According to PBE0, Ta2NbAsO10 [Amm2, no. 38] has a calculated band-gap energy of 5.41 eV.

At the optB88-vdW level, CaBi2 [Cmcm, no. 63] shows a calculated band-gap energy of 0.00 eV. Experimentally, CaBi2 (Cmcm) has a band gap of 0 eV (a metal, no gap).

At the DFT-PBE level, RuAg2 [Fm-3m, no. 225] shows a calculated band-gap energy of 0.00 eV.

At the DFT (r2SCAN) level, the (0001) surface of C40 NbSi2 [P6422] (4.4 Å film) shows a calculated band-gap energy of 0.00 eV. Experimentally, bulk NbSi2 (P6222) has a band gap of 0 eV (a metal, no gap).

At the LAK level, potassium bismuth disulfide [R-3m, no. 166] shows a calculated band-gap energy of 2.11 eV. When KBiS2 (R-3m) is measured, the band gap is 1.55 eV (powder, diffuse reflectance).

At the DFT (r2SCAN) level, La3Ac [Pm-3m, no. 221] shows a calculated band-gap energy of 0.00 eV.

According to PBE+D3(BJ), the (100) surface of GaAl4Sb5 [Imm2] (6.5 Å film) (remark: doubtful: the gap is so narrow that the bands may be crossed or inverted) has a calculated band-gap energy of 0.11 eV. In the lab, Al0.8Ga0.2Sb (alloy, F-43m) shows a band gap of 1.49 eV (300 K, cast ingot, p-type 8.6e17 to 2.8e18 cm-3, optical).

According to DFT-PBE, monoclinic digallium trisulfide has a calculated band-gap energy of 1.81 eV. Measurements on it find a band gap of 3.2 eV.

According to PBE+D3(BJ), an Al3P2As(11-20) slab [P3m1, no. 156] (7.8 Å thick layer) has a calculated band-gap energy of 1.25 eV.

According to DFT-PBE, an ordered NiP0.5As0.5(11-20) slab [P-6m2, no. 187] (5.2 Å thick layer) has a calculated band-gap energy of 0.00 eV.

At the DFT (LDA) level, an alpha-gallium sesquioxide(0001) slab (6.7 Å thick layer) shows a calculated band-gap energy of 3.04 eV. In experiments on bulk Ga2O3 (α, corundum, R-3c), the band gap is 5.1 eV.

According to rVV10, a sheet of WMoTe4 [Pmmn] (1 layer) has a calculated band-gap energy of 1.02 eV.

At the LAK level, PdAs2 [Pa-3] shows a calculated band-gap energy of 0.00 eV.

According to DFT (r2SCAN), trigonal tellurium has a calculated band-gap energy of 0.35 eV. As measured, it has a band gap of 0.33 eV (298 K).

According to hybrid DFT (HSE06), a sheet of ZrTiSeS5 [Pm] (1 layer) has a calculated band-gap energy of 1.48 eV.

According to DFT-PBEsol, a thin film exposing the (100) face of Mg5ZnO6 (about 13 Å thick, with tin in place of the outermost magnesium) has a calculated band-gap energy of 1.71 eV.

At the hybrid DFT (HSE06) level, the (110) surface of BaSrSi4 [C2221] (20.0 Å film) shows a calculated band-gap energy of 0.28 eV.

At the DFT-PBEsol level, a silver chromium disulfide(11-20) slab [R3m, no. 160] (6.9 Å thick layer) (remark: doubtful: the gap is so narrow that the bands may be crossed or inverted) shows a calculated band-gap energy of 0.09 eV.

According to HSE06@PBE, a diniobium pentoxide(010) slab [Pmmn, no. 59] (12.9 Å thick layer) has a calculated band-gap energy of 3.09 eV. In experiments on bulk Nb2O5 (phase not stated), the band gap is 3.49 eV (approximate).

According to hybrid DFT (HSE06), a columbite titanium(IV) oxide(001) slab (9.8 Å thick layer) has a calculated band-gap energy of 4.03 eV. Experiment gives TiO2 (Pbcn) a band gap of 3.18 eV (powder, nanostructure, valence-loss EELS and UV-VIS diffuse reflectance).

According to HSE06@PBE, a thin film exposing the (110) face of cadmium(II) telluride (thickness ≈ 14 Å) has a calculated band-gap energy of 1.96 eV.

At the PW91 level, a thin film exposing the (11-20) face of tantalum diboride (about 9 Å thick, with manganese in place of the outermost tantalum) shows a calculated band-gap energy of 0.00 eV.

According to HSE06@PBE, an isolated sheet of WMo2S3Se3 [Cm, no. 8] (1-layer slab) has a calculated band-gap energy of 2.22 eV.

According to non-SCC DFTB+LJ (tight binding), the (0001) surface of lonsdaleite (C) [P63/mmc] (8.3 Å film, hydrogen-capped) has a calculated band-gap energy of 8.24 eV. Experiment gives bulk C (diamond, Fd-3m) a band gap of 5.4 eV (300 K).

At the revPBE level, ordered LaIn0.5Ga0.5O3 [R-3, no. 148] shows a calculated band-gap energy of 2.83 eV.

According to DFT-PBE, the (11-20) surface of Al3As2Sb [P3m1] (8.3 Å film) has a calculated band-gap energy of 0.99 eV.

At the HSE06@PBE level, a sheet of InGaSSe [R3m] (1 layer) shows a calculated band-gap energy of 2.70 eV.

At the hybrid DFT (HSE06) level, ordered CdZr0.5Ti0.5O3 [R3, no. 146] shows a calculated band-gap energy of 3.81 eV.

According to revTPSS, a cadmium indium selenide(101) slab [I-42m, no. 121] (10.6 Å thick layer) has a calculated band-gap energy of 1.20 eV. Measurements on bulk CdIn2Se4 (P-42m) find a band gap of 1.55 eV (photocurrent spectral response in a photoelectrochemical cell).

At the HSE06@PBE level, the (11-20) surface of ferroelectric LiTaO3 [R3c] (10.3 Å film) shows a calculated band-gap energy of 5.31 eV. When bulk LiTaO3 (R3c) is measured, the band gap is 4.7 eV.

According to DFT-PBE, a Li9Al4(100) slab [P-1, no. 2] (13.0 Å thick layer) has a calculated band-gap energy of 0.00 eV.

According to DFT-PBE, an InCu3O2(0001) slab [R-3m, no. 166] (13.1 Å thick layer) has a calculated band-gap energy of 0.46 eV.